First-principles data

SrIrFeB2 (I-4m2) was studied in SevenNet-l3i5 (machine-learned potential), where its minimum optical phonon frequency ω_min at the Γ point (imaginary modes negative) equals 76.83 1/cm.
Within PBEsol, GaAl2PN2 (P3m1) is found to have a minimum optical phonon frequency ω_min at the Γ point (imaginary modes negative) of 93.07 1/cm.
Within r²SCAN, In2S2Se (Immm, no. 71) is found to have a volume of 25 Å³/atom.
AlRhPdZn (F-43m, no. 216) was studied in r²SCAN, where its density of states N(E) averaged over approximately EF ± 0.2 eV equals 0.412 states/eV per atom and its average Fermi velocity equals 5.643 10⁵ m/s.
W5Nb3 (Pm, no. 6) was studied in r²SCAN, where its avg. 1NN shell distance (Nb site) equals 2.950 Å.
GaAlB2As4 (Cm, no. 8) was studied in r²SCAN, where its minimum optical phonon frequency ω_min at the Γ point (imaginary modes negative) equals 79.19 1/cm.
alpha-AgGaO2 (R-3m, no. 166) ([1-100] axis strained uniaxially by +3%) was studied in PBEsol, where its unit-cell edge length c equals 18.48 Å, its density equals 7.164 g/cm³, its mean nearest-neighbor separation equals 2.015 Å, its shortest bond length from Ga to its first coordination sphere equals 1.992 Å, its d_max from Ga to its first coordination shell equals 2.039 Å and its mean ε_trans equals -0.634 %. In the lab, unstrained AgGaO2 (3-layer polytype, R-3m) shows a = 2.989, c = 18.523 Å (powder XRD).
Within BEEF-vdW, NaBaZr2O6 (P4/mmm, no. 123) (in the NaBaNb2O6 lattice) is found to have a density of states N(E) averaged over approximately EF ± 0.2 eV of 0.642 states/eV per atom.